First-principles data

Crystal  Space group  Functional  Result  expt.
Zr₂PtP  P2₁/m, #11  DFT-r2SCAN  reflectance (450 nm) 42 %; reflectance (550 nm) 44 %; reflectance (633 nm) 46 %; reflectance (650 nm) 46 %  -
Ca₆N₃IBr₂  P3̄m1, #164  DFT-r2SCAN  hole mass (in the ab plane) 3.4 m_e; hole mass (along c) 46 m_e  -
Li₆ReO₆  P1̄, #2  DFT-r2SCAN  nearest neighbours (Re–O) 1.87 Å; nearest neighbours (Li–O) 1.90 Å  -
MgAu₂F₈  C2/m, #12  r²SCAN+rVV10  volume 13.4 Å³ per atom  MgAu2F8 (P21/c): volume 14.02 Å³/atom (diffraction)